Computed values

Experiment gives Li2CdGeS4 (Pmn21) a band gap of 3.05 eV (powder, diffuse reflectance) and a band gap of 3.1 eV. Li2CdGeS4 (Pmn21) was studied in HSE, where its calculated minimum direct energy gap equals 3.46 eV and its calculated SOC-corrected band gap equals 3.45 eV.
Within GW (G₀W₀@r2SCAN), CaAl2O4 (P21/m) is found to have a calculated minimum direct energy gap of 8.22 eV, a quasi-particle pole strength at the valence band top of 0.82 and a quasi-particle pole strength at the conduction band bottom of 0.86.
Within r²SCAN, AlAmTeO6 (P-31c) is found to have a calculated minimum direct energy gap of 0.66 eV and a calculated SOC-corrected band gap of 0.47 eV.
Y2Te4SO14 (P-1) was studied in HSE, where its calculated minimum direct energy gap equals 4.93 eV, its calculated SOC-corrected band gap equals 4.87 eV and its calculated smallest same-k valence-to-conduction gap with SOC equals 4.87 eV.
HgZrI4 (C2/c) was studied in r2SCAN+rVV10, where its calculated minimum direct energy gap equals 1.64 eV and its calculated SOC-corrected band gap equals 1.50 eV.
Ca4Se3Cl2 (C2/m) was studied in HSE, where its calculated minimum direct energy gap equals 4.03 eV and its calculated SOC-corrected band gap equals 3.57 eV.
Within HSE, C16H20Gd2O20S2 (P-1) is found to have a calculated minimum direct energy gap of 4.76 eV.
Within HSE, Tl2Pb2USe6 (C2/m) is found to have a calculated minimum direct energy gap of 1.90 eV, a calculated SOC-corrected band gap of 1.50 eV and a calculated smallest same-k valence-to-conduction gap with SOC of 1.62 eV.
In experiments on ZrO2 (P21/c), the band gap is 5.5 eV. In experiments on ZrO2 (monoclinic, P21/c), the smallest direct gap is 5.3 eV (electron energy loss spectroscopy). ZrO2 (Pbca) was studied in HSE, where its calculated minimum direct energy gap equals 5.44 eV and its calculated SOC-corrected band gap equals 5.44 eV.
ordered Zr0.5Ti0.5S2 (P-3m1) was studied in HSE, where its calculated minimum direct energy gap equals 1.28 eV and its calculated SOC-corrected band gap equals 1.09 eV.
Within HSE, AuGe(PO4)2 (C2/m) is found to have a calculated minimum direct energy gap of 2.24 eV and a calculated SOC-corrected band gap of 2.04 eV.
KTl3(SeO3)2 (C2/m) was studied in HSE, where its calculated minimum direct energy gap equals 3.74 eV, its calculated SOC-corrected band gap equals 3.47 eV and its calculated smallest same-k valence-to-conduction gap with SOC equals 3.56 eV.
C5H6N2NiO6 (P-1) was studied in HSE, where its calculated minimum direct energy gap equals 4.60 eV.
Na3PuSb2Te6 (C2/m) was studied in HSE, where its calculated minimum direct energy gap equals 1.74 eV.
In experiments on La3AsS5Br2 (Cc), the band gap is 2.83 eV (monoclinic, Pr3AsS5Cl2 type, powder, 300 K, UV-Vis diffuse reflectance). La3AsS5Br2 (Cc) was studied in HSE, where its calculated minimum direct energy gap equals 3.20 eV and its calculated SOC-corrected band gap equals 3.08 eV.
Na2LaNdSe4 (P2/m) was studied in HSE (remark: 4f levels left out), where its calculated minimum direct energy gap equals 2.68 eV.